Calculated properties

Compound & Space group & Functional & Remark & Result & experiment \\
\hline
In$_{4}$O$_{9}$Sc$_{2}$ & P-3c1 & r²SCAN & - & formation energy -2.48 eV/atom & - \\
AsLaS(101) surface & Pnma & r²SCAN & - & surface energy σ 0.61 J/m2 & - \\
B$_{2}$Cr$_{3}$ & Cmmm & r²SCAN & - & formation energy -0.26 eV/atom & - \\
Er$_{6}$Pd$_{2}$Si & P-62m & BEEF-vdW & - & volume 24.6 Å^3/atom & - \\
Al$_{4}$C$_{4}$Si & Pnma & r²SCAN & - & volume 11.1 Å^3/atom & Al4C4Si (P63mc): volume = 11.20 Å³/atom (298 K, diffraction) \\
FeNi$_{2}$ & I4/mmm & r²SCAN & - & shear modulus G 90 GPa; modulus of elasticity 235 GPa & - \\
Hg$_{3}$Mn$_{4}$Pd$_{2}$Rh$_{3}$ & Pmmm & r²SCAN & - & formation energy -0.33 eV/atom & - \\
Al$_{9}$Ru$_{16}$Ta$_{7}$ & P4/mmm & r²SCAN & - & bulk modulus B$_{0}$ 254 GPa & - \\
N$_{2}$NiTi & I-42d & r²SCAN & - & magnetic moment per atom 0.50 μ_B/atom & - \\
W2CoSn & P4/nmm & r²SCAN & - & max. atomic moment 1.38 μ_B; magnetisation μ$_{0M}$ 0.25 T; abs((N_↑ − N_↓)/(N_↑ + N_↓)) at E$_{F}$ 33 %; energy gain of the FM state over the most stable alternative spin configuration 24 meV per magnetic atom & - \\
FNdO$_{6}$Ta$_{2}$(110) surface & Imma & r²SCAN+rVV10 & 4f levels left out & electron affinity at the semilocal level 3.38 eV; semi-local DFT ionization potential (IP) 7.08 eV & - \\
C$_{4}$Cr$_{4}$Th & I4/m & r²SCAN & - & volume 11.5 Å^3/atom & - \\